{"compound": "monoclinic GaInO3", "space_group": "#12", "method": "DFT-LDA", "electron effective mass [m_e]": 0.18}
{"compound": "AlSb", "space_group": "F-43m", "system": "-4.5% biaxial strain in the (001) plane, other dimensions held", "method": "SevenNet-l3i5+D3(BJ) (machine-learned potential)", "energy relative to the unstrained cell [meV/atom]": 49.26, "mean in-plane stress, positive in tension [GPa]": -6.703}
{"compound": "cubic Pb2SSe", "space_group": "#227", "method": "PET-OMAD-S (machine-learned potential)", "shear modulus (Hill average) [GPa]": 24.47, "Young's modulus (Hill average) [GPa]": 63.21, "highest zone-centre vibration of the computed cell [cm⁻¹]": 181.1, "energy relative to the P4/mmm order [meV/atom]": -8.177, "Poisson's ratio (Hill average)": 0.291, "longitudinal speed of sound in a polycrystal [km/s]": 3.211}
{"compound": "rhombohedral Ga4InN5", "space_group": "#160", "system": "+3% biaxial strain parallel to (0001)", "experiment": "Ga4InN5 (alloy, P63mc): band gap 2.66 eV (film, 45 nm, band-edge photoluminescence peak)", "method": "DFT-LDA", "calculated band gap [eV]": 0.7}
{"compound": "orthorhombic HfSi", "space_group": "#65", "experiment": "HfSi (FeB type, Pnma): density 10.27 g/cm³", "method": "DFT (r2SCAN)", "density [g/cm³]": 9.817, "mean distance to the nearest neighbour [Å]": 2.702, "lattice constant a [Å]": 3.868, "lattice constant b [Å]": 4.788, "lattice constant c [Å]": 3.774, "mean distance from the Hf site to its 12 nearest neighbours [Å]": 2.943}
{"compound": "rhombohedral MoZrC2", "space_group": "#166", "system": "-2.4% uniaxial strain parallel to [0001]", "method": "DFT (PBE)", "volume [Å³/atom]": 11}
{"compound": "rhombohedral Nb3Ta5C8", "space_group": "#160", "system": "+1.5% uniaxial strain parallel to [0001]", "method": "DFT (PBE)", "density of states within about 0.4 eV of the Fermi level [states/eV per atom]": 0.346, "energy relative to the unstrained cell [meV/atom]": 3.417, "uniaxial stress, positive in tension [GPa]": 6.528}
{"compound": "trigonal Al2ScInN4", "space_group": "#156", "system": "at 3 gigapascals", "method": "DFT-LDA", "mean electronic relative permittivity": 5.854}
{"compound": "monoclinic MnCrV2O6", "space_group": "#11", "method": "PBE+U", "volume [Å³/atom]": 10}
{"compound": "Hf3Ti2N5", "space_group": "R-3m", "system": "-0.75% biaxial strain in the (0001) plane", "method": "DFT (PBEsol)", "volume [Å³/atom]": 10}
{"compound": "TiN", "experiment": "bulk modulus 277 GPa", "method": "DFT-LDA", "bulk modulus [GPa]": 325}
{"compound": "wurtzite InAs", "system": "fixed InP cell", "experiment": "InAs (wurtzite, P63mc): band gap 0.44 eV (nanostructure, 300 K, polarized photocurrent spectroscopy)", "method": "WC", "calculated band gap [eV]": 0.0}
{"compound": "tetragonal InSc2YN4", "space_group": "#139", "system": "+2.25% uniaxial strain parallel to [100]", "method": "PET-MAD-S 1.6 (machine-learned potential)", "energy relative to the unstrained cell [meV/atom]": 5.093, "uniaxial stress, positive in tension [GPa]": 5.575}
{"compound": "monoclinic Ti2ZrV2N5", "space_group": "#8", "method": "rev-vdW-DF2", "density of states within about 0.2 eV of the Fermi level [states/eV per atom]": 0.614}
{"compound": "spinel Rh2MgO4", "system": "+1% biaxial strain parallel to (111)", "experiment": "unstrained Rh2MgO4 (Fd-3m): volume 11.08 Å³/atom (diffraction)", "method": "MACE-MPA-0 (machine-learned potential)", "volume [Å³/atom]": 12}
{"compound": "trigonal MoTiSSe3", "space_group": "#156", "system": "fixed WMoSSe3 cell", "method": "PBE+D3(BJ)", "mean distance to the nearest neighbour [Å]": 2.478, "mean distance from the Ti site to its 6 nearest neighbours [Å]": 2.464}
{"compound": "orthorhombic Re3WTe8", "space_group": "#44", "method": "PET-OMat-S (machine-learned potential)", "remark": "doubtful: it includes the strain energy of another functional's geometry", "formation energy [eV/atom]": 0.1}
{"compound": "tetragonal NbSnPb2O6", "space_group": "#123", "system": "at 5 gigapascals", "method": "AM05", "volume [Å³/atom]": 13}
{"compound": "trigonal Cd4SSeTe2", "space_group": "#156", "system": "+2% uniaxial strain parallel to [0001]", "method": "DFT (PBEsol)", "volume [Å³/atom]": 30}
{"compound": "orthorhombic ZnNiMg", "space_group": "#74", "method": "SevenNet-l3i5 (machine-learned potential)", "volume [Å³/atom]": 15}
{"compound": "Ga2AlAs2Sb", "space_group": "Imm2", "system": "-1.5% uniaxial strain along [100]", "method": "DFT (r2SCAN)", "remark": "without LO-TO splitting", "highest zone-center phonon [cm-1]": 367}
{"compound": "CdZrO3", "space_group": "R3c", "system": "-1.5% uniaxial strain along [1-100]", "method": "DFT (PBEsol)", "hole mass (harmonic mean over directions) [m_e]": 2.243, "energy relative to the unstrained cell [meV/atom]": 1.759, "uniaxial stress, positive in tension [GPa]": -2.842}
{"compound": "CeAl4", "space_group": "I4/mmm", "method": "DFT (r2SCAN)", "density of states within about 0.2 eV of the Fermi level [states/eV per atom]": 1.360, "spin polarisation near the Fermi level [%]": 58.14, "largest spin moment on one atom [μB]": 0.735}
{"compound": "cubic In4SbP3", "space_group": "#215", "method": "DFT (PBE)", "calculated band gap [eV]": 0.0}
{"compound": "trigonal Sn3Ag2", "space_group": "#164", "system": "-3% [11-20] uniaxial strain, lateral dimensions fixed", "method": "DFT (PBE)", "remark": "doubtful", "energy relative to the unstrained cell [meV/atom]": 5.403}
{"compound": "B2 MgLa", "space_group": "#221", "system": "-0.5% biaxial strain parallel to (110)", "experiment": "unstrained MgLa (Pm-3m): volume 31.17 Å³/atom (diffraction)", "method": "DFT (PBE)", "volume [Å³/atom]": 31}
{"compound": "paraelectric NbLiO3", "method": "DFT (PBEsol)", "elastic constant C33 [GPa]": 267.9, "elastic constant C44 [GPa]": 101.3}
{"compound": "PbBi2Nb2O9", "space_group": "I4/mmm", "system": "at 4 GPa", "experiment": "PbBi2Nb2O9 (I4/mmm) at ambient pressure: a = 3.887, c = 25.53 Å (diffraction)", "method": "PBE+D3(BJ)", "lattice constant a [Å]": 3.907, "lattice constant c [Å]": 24.11, "density [g/cm³]": 8.620, "mean distance to the nearest neighbour [Å]": 2.101, "shortest distance from Pb to its first shell of neighbours [Å]": 2.762, "longest distance from Pb to its first shell of neighbours [Å]": 2.772}
{"compound": "tetragonal AlRu2Ta", "space_group": "#123", "system": "+1.5% [100]/[001] shear strain", "method": "DFT (r2SCAN)", "calculated band gap [eV]": 0.0}
{"compound": "tetragonal NbTiSr2O6", "space_group": "#123", "system": "+1.6% uniaxial strain parallel to [110]", "method": "LDA+U", "density of states within about 0.2 eV of the Fermi level [states/eV per atom]": 0.197}
{"compound": "hexagonal CdH2O2", "system": "+4.5% uniaxial strain parallel to [11-20]", "experiment": "CdH2O2 (P-3m1): band gap 4.45 eV (nanostructure, 40 nm, optical absorption)", "method": "GW (G0W0@PBE)", "calculated band gap [eV]": 3.2}
{"compound": "YScNb2O8", "space_group": "P1", "method": "MACE-MPA-0 (machine-learned potential)", "volume [Å³/atom]": 12}